Calculated properties

r2SCAN meta-GGA gives the (111) surface of Pd (Fm-3m) (13.4 Å film) a mean distance to the nearest neighbour of 2.760 Å, a distance between the film's outermost nuclei of 11.28 Å and a shortest distance between two atoms of 2.757 Å.

HSE06 hybrid DFT predicts that a neutral Cu interstitial in Ba$_{3}$WO$_{5}$Cl$_{2}$ (P2$_{1}$/m, #11) (periodic cell with 44 atoms) has a largest shift of a host atom of 0.754 Å.

r2SCAN meta-GGA gives Mn incorporated on the Co sublattice in MoCoGa (F-43m, #216) (substitution level 1/8) a lattice constant a of 5.595 Å, a mean distance from the doped site to its 8 nearest neighbours of 2.425 Å and a change in volume per atom of 0.737 %.

HSE06+D3(BJ) predicts that a neutral Se-on-S antisite defect (next to 3 Ge) in SnGeS$_{2}$Se$_{2}$ (P3m1, #156) (24-atom simulation cell, with respect to the elemental phases) (remark: doubtful: it includes the strain energy of another functional's geometry) has a defect formation energy of 0.05 eV.

HSE06 hybrid DFT gives a neutral In vacancy (site 5 of 7) in In$_{7}$AlPAs$_{7}$ (Pmm2, #25) (32-atom simulation cell, with respect to the elemental phases) (remark: doubtful: it includes the strain energy of another functional's geometry) a defect formation energy of 4.90 eV.

r2SCAN meta-GGA gives Al substituting for Fe (site 1 of 2) in Rb4K2Fe2O5 (Cm) (1 in 4) a net spin moment of the cell of 3 μB and a largest spin moment on one atom of 3.284 μB.

MACE-MPA-0 (machine-learned potential) predicts that Sn incorporated on the Rh sublattice in VRh$_{3}$ (Pm-3m, #221) (substitution level 1/24) has a substitution energy of 0.29 eV.

optPBE-vdW predicts that BaThP2O8 (C2/c) has a calculated widest gap near the Fermi level of 5.313 eV and a calculated gap between filled and empty levels of 5.313 eV.

DFT (PBEsol) predicts that SbTeSe (P-1, #2) (remark: doubtful: the k-mesh, or the interpolation on it, may be too coarse) has a shear modulus (Hill average) of 11.62 GPa and a Young's modulus (Hill average) of 29.84 GPa.

LDA (VWN) gives a LaIrAl$_{3}$(100) slab (I4mm, #107) (10.7 Å thick) a density of states within about 0.2 eV of the Fermi level of 0.737 states/eV per atom.

DFT-LDA predicts that NpPt (Cmcm, #63) has a volume of 20.7 Å³/atom.

RS-DDH gives F substituting for N (site 2 of 2) in orthorhombic MgSiN2 (Pna21) (1 in 16) a calculated widest gap near the Fermi level of 4.610 eV and a calculated gap between filled and empty levels of 4.610 eV. As measured, undoped MgSiN2 (wurtzite-type superstructure, orthorhombic, Pna21) has a band gap of 5.6 eV (powder, X-ray absorption and emission spectroscopy).